TiGeO4 in Cmmm, -1.6% biaxial strain in the (001) plane; GGA-PBE; lattice parameter along the a axis 6.374 Å; lattice constant b 6.401 Å; unit cell dimension c 2.949 Å; mass per unit volume 5.092 g/cm³; average nearest-neighbor distance ⟨dNN⟩ 1.922 Å; shortest Ti nearest-neighbour distance 1.946 Å
Zn2SeS in P3m1, +2% uniaxial strain along [11-20]; GGA-PBEsol; calculated band gap 1.37 eV
1T-VS2 in P-3m1; rVV10; mass per unit volume 3.605 g/cm³; average nearest-neighbor distance ⟨dNN⟩ 2.374 Å; lattice parameter along the a axis 3.244 Å; unit cell dimension c 5.817 Å; mean distance between the vanadium site and the 6 closest atoms 2.374 Å [experiment: a = 3.22, c = 5.75 Å]
HfZrO4, sheet, -1% uniaxial strain in its plane, at right angles to a shortest lattice vector; GGA-PBE; ionization potential (IP) 7.86 eV
AgCdSb3 in I4mm, no. 107; PET-OMat-S (machine-learned potential) (remark: doubtful: it includes the strain energy of another functional's geometry); E_f 0.15 eV atom⁻¹
NaO3Cl in P2_1/m, no. 11; GGA-PBEsol (remark: doubtful); reciprocal of the direction-averaged inverse hole effective mass 2.886 m₀
ordered AlP0.75As0.25 in Cm, no. 8; PBE+D3(BJ); reciprocal of the direction-averaged inverse hole effective mass 0.323 m₀
Rh in P63/mmc; GGA-PBE (remark: doubtful); Fermi velocity averaged over the Fermi surface 3.996 10⁵ m/s
PtSi in P213; LDA (remark: doubtful: it includes the strain energy of another functional's geometry); E_f -0.50 eV atom⁻¹ [experiment: PtSi (Pnma): formation enthalpy = -120 kJ/mol (298.15 K)]
SnSi2O6 in C2, -2.25% biaxial strain in the (001) plane, other dimensions held; HSE06@PBE; calculated lowest direct band-gap energy E_dir 5.465 eV
Sr2ZrSnO6 in I4/m, no. 87, +1.5% (001) biaxial strain; rigid-ion Morse (force field); average volume per atom 14.1 Å3/atom
Pb2SnHf3O9 in P4/mmm; GGA-PBE (remark: doubtful); E_f -2.52 eV atom⁻¹
GeSi2N4 in Pm, no. 6, [010] axis strained uniaxially by -2%; HSE06+D3(BJ); calculated band gap 5.52 eV
NdAlGe in I4_1md, no. 109; MS2; electronic density of states near the Fermi level (within about 0.2 eV) 0.865 states/eV per atom; spin polarisation in the vicinity of the Fermi level 64.72 %; maximum spin magnetic moment on a single atom 2.831 μB [experiment: ordered moment = 3.03 μB (tetragonal LaPtSi type, for Nd, 1.5 K, single crystal neutron diffraction)]
Ge5Sn in I-4m2, no. 119, +1.5% [001] uniaxial strain, lateral dimensions fixed; GGA-PBEsol; average nearest-neighbor distance ⟨dNN⟩ 2.518 Å; shortest Sn nearest-neighbour distance 2.620 Å; maximum first-shell bond length around tin 2.620 Å
K2Au2GeSe4 in Fddd, no. 70; r²SCAN (remark: without LO-TO splitting); maximum zone-center phonon frequency (no LO-TO splitting) 284 cm^-1